Simulation summary

Crystal & Space group & Case & measured & Functional & Remark & Result \\
\hline
Mg$_2$MnSe$_3$ & Cm & - & - & rMS-RPBEl & not the ground state & largest local spin magnetic moment μ$_{spin}$ 4.420 μ_B \\
monoclinic Ga2SSeTe & Cc & - & - & GGA-PBEsol & - & volume per atom 26.1 Å3/atom \\
Rb$_3$TaSe$_2$Po$_2$ & Fmm2 & (110) surface plane, 21.2 Å film & - & GGA-PBEsol & - & electron affinity χ 3.33 eV \\
CuMnTe$_2$ & P$\bar{4}$m2 & - & - & LDA & - & D(E) averaged from about 0.4 eV below to about 0.4 eV above E$_F$ 0.464 states/eV per atom; spin polarization ratio near the Fermi energy 67.88 %; largest local spin magnetic moment μ$_{spin}$ 3.861 μ_B \\
Cu$_6$Zn$_5$Al & Cmmm & (010) surface plane, 18.9 Å film & - & r²SCAN & - & surface energy per unit area 1.36 J m⁻² \\
IrSbP & P2$_1$/c & - & - & GGA-PBEsol & - & conduction-band effective mass 0.48 m_e \\
CsInBr3 & R-3 & Ge substituting for In (site 1 of 2), 1 in 6 & - & HSE & - & calculated HOMO-LUMO gap 0.000 eV; largest local spin magnetic moment μ$_{spin}$ 0.158 μ_B \\
Ta6RhSb & P-4m2 & - & - & r²SCAN & - & D(E) averaged from about 0.4 eV below to about 0.4 eV above E$_F$ 0.695 states/eV per atom \\
VPt & P4/mmm & (110) surface plane, 9.4 Å film & - & r2SCAN+SOC & - & work function Φ 4.72 eV \\
Ti4CuBi2 & I4/mcm & - & - & MACE-MPA-0 (machine-learned potential) & - & volume per atom 19.3 Å3/atom \\
Sb$_2$Te$_3$Se$_2$ & Cm & - & - & LDA & doubtful: the cell and its end members may not have kept one structure & energy of mixing ΔE$_{mix}$ (reference states: Sb$_2$Te$_5$ and Sb$_2$Se$_5$, both in space group C2/m) 18.10 meV/atom \\
Fr$_2$TlAlF$_6$ & Fm$\bar{3}$m & - & - & HSE & - & unit-cell parameter a 9.224 Å; crystallographic density D$_x$ 6.697 g/cm3; mean nearest-neighbor separation 2.218 Å; shortest interatomic distance d$_{min}$ 1.829 Å \\
Ta$_3$Ru$_4$Al & R$\bar{3}$m & - & - & HSE & doubtful: it includes the strain energy of another functional's geometry & formation energy -0.71 eV atom⁻¹ \\
SrZn$_2$Sn$_2$ & P2$_1$/m & (100) surface plane, 4.7 Å film & - & r2SCAN+rVV10 & - & work function Φ 3.84 eV \\
Ag2CO3 & P21/m & Ru substituting for Ag, 1 in 12 & Ag2CO3 (P21/m): optical gap = 2.36 eV (from a Tauc plot for an indirect gap, at an unstated temperature, by diffuse reflectance, on a powder) & HSE12s & doubtful & calculated maximum gap around the Fermi energy 1.079 eV \\
CsRbV$_2$N$_4$ & F$\bar{4}$3m & - & - & GGA-PBEsol & - & crystallographic density D$_x$ 4.451 g/cm3; mean nearest-neighbor separation 2.194 Å; unit-cell parameter a 8.250 Å; mean bond length at the Rb site for 20-fold coordination 3.481 Å; mean bond length at the Cs site for 20-fold coordination 3.481 Å \\
Cd$_6$SeTe$_5$ & P1 & I incorporated on the Se sublattice (ISe), 1 in 4 & - & r2SCAN+SOC & doubtful: it includes the strain energy of another functional's geometry & substitution energy E$_{sub}$ 1.15 eV \\
Ga$_3$NPAs & P3m1 & neutral As self-interstitial (As$_\text{i}$), 36-atom cell, from the pure elements & - & r2SCAN+D3(BJ) & doubtful: the cells may differ in a second way, such as a distortion that only some of them made, so their differences needn't come from the stated change & defect formation energy 0.06 eV \\
CsHg$_2$GaSe$_4$ & I222 & (001) surface plane, 9.1 Å film & - & HISS & - & calculated E$_g$ (direct) 3.141 eV \\
Ga$_8$PGeAs$_5$Sb & P1 & far pair & - & PET-OMAD-S (machine-learned potential) & - & defect–defect interaction energy (negative if attractive) 0.077 eV \\
In4PAs3 & R-3m & (10-10) surface, 5.7 Å film & - & LDA & - & work function Φ 4.65 eV \\
Zr$_3$GaN & Cmcm & H incorporated on the N sublattice (HN), 1 in 6 & - & r2SCAN+D3(BJ) & - & substitution energy E$_{sub}$ 4.03 eV \\
CuTa$_2$O$_6$ (copper(II) tantalate) & Imm2 & (100) surface plane, 8.5 Å film & - & HSE & - & ionization potential 8.04 eV \\
chalcopyrite cadmium germanium arsenide & - & Be incorporated on the Cd sublattice (BeCd), 1 in 8 & - & r²SCAN & - & unit-cell parameter a 5.909 Å; lattice constant c 11.29 Å; ⟨d⟩ from the doped site to its 4 NNs 2.381 Å; relative change in mean atomic volume -2.644 % \\
MgZrPd$_2$ & - & (110) thin film, about 9 Å thick & - & LDA & doubtful & D(E) averaged from about 0.2 eV below to about 0.2 eV above E$_F$ 0.686 states/eV per atom \\
Ir$_4$Rh$_6$NiPt$_3$ & P1 & - & - & r²SCAN & - & crystallographic density D$_x$ 17.21 g/cm3; mean nearest-neighbor separation 2.652 Å; unit-cell parameter a 4.688 Å; unit-cell edge length b 7.150 Å; lattice constant c 7.153 Å; mean bond length at the Pt site for 12-fold coordination 2.716 Å \\
YS$_2$ (yttrium disulfide) & C2/m & (010) surface plane, 6.4 Å film & - & HSE & - & electron affinity χ 2.65 eV \\
InBiS$_2$ & P2$_1$/m & (100) surface plane, 12.5 Å film & - & r²SCAN & - & calculated E$_g$ 0.00 eV \\
RhPt3Sb8 & R-3 & (0001) surface, 3.7 Å film & - & r²SCAN & - & work function Φ 4.62 eV \\
BeHg$_3$S$_4$ & P$\bar{4}$3m & - & - & r²SCAN & - & threshold energy for strong absorption (10 per micrometer) 2.320 eV; reflectance (589 nm) 26.35 %; index of refraction at 589 nm 3.062; extinction coefficient at 589 nm 0.363; index of refraction at 193 nm 2.292; extinction coefficient at 193 nm 1.449 \\
L12 VRh$_3$ & - & Sb incorporated on the Rh sublattice (Sb$_\text{Rh}$), 1 in 24 & - & HSE & - & D(E) averaged from about 0.4 eV below to about 0.4 eV above E$_F$ 0.443 states/eV per atom \\
Sr$_4$Mg$_3$ & P6/mmm & neutral O in an interstitial position (O$_\text{i}$), 42-atom cell, Mg-rich & - & HSE & doubtful: it includes the strain energy of another functional's geometry & defect formation energy -5.48 eV \\